Simulation summary

Formula; Space group; Functional; Result; experiment
MgWO3(TeO3); R3; r2SCAN+rVV10; "electron mass (in the ab plane) 0.85 m_e; electron mass (along c) 1.2 m_e"; -
PbMgIn2Br6; R3; r2SCAN+rVV10; "electron mass (in the ab plane) 1.0 m_e; electron mass (along c) 0.77 m_e"; -
AgCuZrSe3; Cmcm; DFT (r2SCAN); "electron mass (along a) 0.31 m_e; electron mass (along b) 0.54 m_e; electron mass (along c) 2.8 m_e"; -
ordered Mg0.75Zn0.25O; Cmmm; DFT (r2SCAN); "electron mass (along a) 0.33 m_e; electron mass (along c) 0.34 m_e; electron mass (along b) 0.34 m_e"; -
Cs2MgGeTe4; I-42m; r2SCAN+rVV10; "electron mass (in the ab plane) 0.44 m_e; electron mass (along c) 0.72 m_e"; -
CaCrGe2O6; P21/c; r2SCAN+U; "electron mass (at 12° from c) 0.44 m_e; electron mass (along b) 0.48 m_e; electron mass (at 12° from the normal to the bc plane) 0.53 m_e"; -
YMg2MnH8; P-3m1; DFT (r2SCAN); "electron mass (in the ab plane) 0.53 m_e; electron mass (along c) 1.2 m_e"; -
C14H38N8NiO12; P-1; r2SCAN+rVV10; "electron mass (at 6° from the normal to the ac plane) 8.6 m_e; electron mass (along a) 11 m_e"; -
AgInGeS4; I-4; DFT (r2SCAN); "electron mass (in the ab plane) 0.26 m_e; electron mass (along c) 0.27 m_e"; -
C9H10BrNO4S; P-1; r2SCAN+rVV10; "electron mass (at 22° from [1−10]) 2.9 m_e; electron mass (at 16° from [110]) 10 m_e; electron mass (at 5° from the normal to the ab plane) 39 m_e"; -
Rb2C6O4Br2·2H2O; P21/c; r2SCAN+rVV10; electron mass (along a) 4.2 m_e; -
Nb4OTe9I4; C2/c; r2SCAN+rVV10; "electron mass (along b) 2.6 m_e; electron mass (normal to the ab plane) 3.1 m_e; electron mass (along a) 9.3 m_e"; -
Sr4Fe3WO12; P4/mmm; r2SCAN+U; "electron mass (in the ab plane) 2.3 m_e; electron mass (along c) 0.44 m_e"; -
AcHI2; R3m; r2SCAN+rVV10; "electron mass (in the ab plane) 0.45 m_e; electron mass (along c) 2.3 m_e"; -
Bi2Ga2Cr2O9; Pbam; r2SCAN+U; "electron mass (along a) 0.58 m_e; electron mass (along c) 0.59 m_e; electron mass (along b) 1.0 m_e"; -
Rb2Mg3O4; C2/c; DFT (r2SCAN); "electron mass (at 11° from c) 0.38 m_e; electron mass (along b) 0.39 m_e; electron mass (at 11° from the normal to the bc plane) 0.40 m_e"; -
C16H28O2S2Si4; P-1; r2SCAN+rVV10; "electron mass (at 3° from b) 7.3 m_e; electron mass (at 24° from the normal to the bc plane) 44 m_e"; -
C14H8Cl5O3PS; P-1; r2SCAN+rVV10; "electron mass (at 15° from [1−1−1]) 2.4 m_e; electron mass (at 17° from the normal to the bc plane) 5.3 m_e; electron mass (at 19° from [01−1]) 7.1 m_e"; -
K2SnSi6O15; P-1; DFT (r2SCAN); "electron mass (at 5° from [01−1]) 0.52 m_e; electron mass (at 13° from [011]) 0.54 m_e; electron mass (at 11° from the normal to the bc plane) 0.58 m_e"; -
K2BaUSe4; P2/m; r2SCAN+rVV10; "electron mass (along a) 1.9 m_e; electron mass (along b) 1.9 m_e"; -
Ba3CaU2O9; P-3m1; r2SCAN+U; "electron mass (in the ab plane) 2.8 m_e; electron mass (along c) 32 m_e"; -
Ba2SrWN4; Pmn21; DFT (r2SCAN); "electron mass (along c) 0.74 m_e; electron mass (along a) 0.92 m_e; electron mass (along b) 2.8 m_e"; -
Cs3La3HfS8; R-3m; r2SCAN+rVV10; "electron mass (in the ab plane) 0.53 m_e; electron mass (along c) 1.2 m_e"; -
NaTlSn2F6; R3; r2SCAN+rVV10; "electron mass (in the ab plane) 0.83 m_e; electron mass (along c) 3.1 m_e"; -
AmVSiO5; P-1; r2SCAN+U; "electron mass (at 18° from c) 5.5 m_e; electron mass (at 17° from a) 18 m_e"; -
NbV3O8; Cm; r2SCAN+U; "electron mass (at 26° from c) 9.1 m_e; electron mass (at 26° from the normal to the bc plane) 18 m_e"; -
(NH4)2MoF6; P-3m1; r2SCAN+U+rVV10; "electron mass (in the ab plane) 18 m_e; electron mass (along c) 5.9 m_e"; -
Fr2VI5; Fmm2; r2SCAN+U+rVV10; electron mass (along a) 23 m_e; -
Na2TlTaO4; I-42m; DFT (r2SCAN); "electron mass (in the ab plane) 0.58 m_e; electron mass (along c) 0.94 m_e"; -
SrYb(CN2)Br2; Cm; DFT (r2SCAN); "electron mass (along b) 0.37 m_e; electron mass (along [101]) 0.43 m_e; electron mass (at 16° from [10−1]) 0.63 m_e"; -
KNd2CuS4; Cmcm; DFT (r2SCAN); "electron mass (along a) 0.32 m_e; electron mass (along b) 0.90 m_e; electron mass (along c) 2.5 m_e"; -
Bi2S3 (bismuth sulphide); R-3m; r2SCAN+rVV10; "electron mass (in the ab plane) 0.17 m_e; electron mass (along c) 5.7 m_e"; Bi2S3 (Pnma): electron mass = 0.76 m_e (polycrystal, 3.4e+19 carriers per cm³, 295 K)